With the Hubbard-I limit (on PBEsol, with multiplets scaled to measurement), we obtain for SmBiPo in Pnma an energy of the unoccupied 4f level above the Fermi level of 0.99 eV and a lanthanide valence in the Hubbard-I approximation of 3.
Calculations on SrSmAl8 in No. 123 with the Hubbard-I limit (on PBEsol, with multiplets scaled to measurement) yield an energy of the unoccupied 4f level above the Fermi level of 0.40 eV and a lanthanide valence in the Hubbard-I approximation of 3.
With the Hubbard-I limit (on PBEsol, with multiplets scaled to measurement), we obtain for rock-salt SmBi an energy of the unoccupied 4f level above the Fermi level of 1.20 eV and a lanthanide valence in the Hubbard-I approximation of 3.
Calculations on Sm3Hg5 in No. 63 with the Hubbard-I limit (on PBEsol, with multiplets scaled to measurement) yield an energy of the unoccupied 4f level above the Fermi level of 0.54 eV and a lanthanide valence in the Hubbard-I approximation of 3.
With the Hubbard-I limit (on PBEsol, with multiplets scaled to measurement), we obtain for SmGa2 in No. 191 an energy of the unoccupied 4f level above the Fermi level of 1.22 eV and a lanthanide valence in the Hubbard-I approximation of 3.
Calculations on SmZnSn2 in No. 129 with the Hubbard-I limit (on PBEsol, with multiplets scaled to measurement) yield an energy of the unoccupied 4f level above the Fermi level of 1.00 eV and a lanthanide valence in the Hubbard-I approximation of 3.
Calculations on SmAl2Ge2 in No. 164 with the Hubbard-I limit (on PBEsol, with multiplets scaled to measurement) yield an energy of the unoccupied 4f level above the Fermi level of 0.67 eV and a lanthanide valence in the Hubbard-I approximation of 3.
With the Hubbard-I limit (on PBEsol, with multiplets scaled to measurement), we obtain for Sm3CSb in No. 221 an energy of the unoccupied 4f level above the Fermi level of 0.97 eV and a lanthanide valence in the Hubbard-I approximation of 3.
With the Hubbard-I limit (on PBEsol, with multiplets scaled to measurement), we obtain for Sm3MgC in No. 221 an energy of the unoccupied 4f level above the Fermi level of 1.20 eV and a lanthanide valence in the Hubbard-I approximation of 3.
With the Hubbard-I limit (on PBEsol, with multiplets scaled to measurement), we obtain for Sm3CBi in Cmcm an energy of the unoccupied 4f level above the Fermi level of 1.14 eV and a lanthanide valence in the Hubbard-I approximation of 3.
Calculations on SmBiTe in No. 129 with the Hubbard-I limit (on PBEsol, with multiplets scaled to measurement) yield an energy of the unoccupied 4f level above the Fermi level of 1.12 eV and a lanthanide valence in the Hubbard-I approximation of 3.
Calculations on SmSbSe in No. 129 with the Hubbard-I limit (on PBEsol, with multiplets scaled to measurement) yield an energy of the unoccupied 4f level above the Fermi level of 1.53 eV and a lanthanide valence in the Hubbard-I approximation of 3.